Computed values

| Compound | Space group | Case | Method | Remark | V/N [Å³ per atom] | measured |
|---|---|---|---|---|---|---|
| HfSe2 | R-3m, rhombohedral | - | PET-OMat-S+D3(BJ) (machine-learned potential) | - | 24 | - |
| RuAl2 | I4/mmm | - | WC | - | 14 | - |
| TiSn | I4/mmm, tetragonal | - | DFT-PBEsol | - | 21 | - |
| ordered CdS0.5Se0.5 | Pmmn, orthorhombic | - | DFT-PBEsol | doubtful: it relaxed to a cell whose proportions differ from the given one's by over 8% | 21 | - |
| Ba3HfTi2O9 | Amm2, orthorhombic | (010) biaxial strain, ε = -2.25% | DFT (r2SCAN) | - | 13 | - |
| C10Br8 | P21/c, monoclinic | - | DFT (LDA) | - | 20 | C10Br8 (Pbcn): volume 20.44 Å³/atom (100 K, diffraction) |
| Si | Cmcm, orthorhombic | - | GFN1-xTB (tight binding) | doubtful | 17 | Si (Fd-3m): volume 20.02 Å³/atom (diffraction) |
| Ga2NSb | P3m1, trigonal | under 15 GPa pressure | PET-OMat-S (machine-learned potential) | - | 16 | - |
| V6PtAl | Pm-3 | - | DFT-PBEsol | - | 13 | - |
| RhPdAs | P4/nmm, tetragonal | +0.8% axial strain in the [100] direction | DFT-PBEsol | - | 15 | - |
| C15 TaV2 | Fd-3m | - | DFT-PBEsol | - | 15 | volume 15.29 Å³/atom (diffraction) |
| HfTi5Ga2O2 | Amm2, orthorhombic | - | DFT (r2SCAN) | - | 14 | - |
| HfCo6Ge6 | P6/mmm, hexagonal | - | PET-MAD-S 1.6 (machine-learned potential) | - | 13 | - |
| SrZrO3 | R-3c | - | DFT-PBEsol | - | 14 | SrZrO3 (Pnma): volume 13.79 Å³/atom (diffraction) |
| Mo4IrPt2Ni | Amm2, orthorhombic | - | DFT-PBEsol | - | 14 | - |
| CaPb2S3 | I4/mmm, tetragonal | - | DFT (r2SCAN) | - | 26 | - |
| Cd2Mg2SeTe3 | P3m1, trigonal | - | DFT (LDA) | - | 31 | - |
| Sr2LaSnO | P4/mmm, tetragonal | - | SevenNet-0 (machine-learned potential) | - | 27 | - |
| HfVSb | I4/mmm, tetragonal | - | PET-OMat-S (machine-learned potential) | - | 19 | - |
| NiAs-type TiSe | P63/mmc, hexagonal | under 3 GPa pressure | PET-OMAD-S (machine-learned potential) | - | 16 | TiSe (P63/mmc) at ambient pressure: volume 17.06 Å³/atom (diffraction) |
| PdCd | Pm-3m, cubic | - | MS2 | - | 17 | PdCd (P4/mmm): volume 16.64 Å³/atom (diffraction) |
| Mg2VO3 | Immm, orthorhombic | - | DFT (r2SCAN) | - | 9 | - |
| Al2NP | Pmn21, orthorhombic | - | DFT (r2SCAN) | - | 15 | - |
| Hg7S2Te5 | R3m, rhombohedral | - | DFT-PBEsol | - | 32 | - |
| Na2IrF6 | P-31m, trigonal | under 5 GPa pressure | DFT (r2SCAN) | - | 12 | - |
| SrCaCr2O8 | I-4m2, tetragonal | - | DFT-PBEsol | - | 14 | - |
| NaP3O8 | C2/m, monoclinic | - | AM05 | - | 12 | - |
| Cu2Bi2ZrO4Se2 | I4/mmm, tetragonal | - | rev-vdW-DF2 | - | 15 | - |
| ordered Na0.8Li0.2I | R-3m, rhombohedral | (11-20) biaxial strain, ε = +2% | hybrid DFT (HSE06) | - | 33 | - |
| MgBeSnPbP4 | Aem2, orthorhombic | - | DFT (r2SCAN) | - | 23 | - |
| PdAuSb2 | P-3m1 | - | mBEEF | - | 21 | - |
| SrRhCoSnSi | Imm2 | - | DFT (r2SCAN) | - | 20 | - |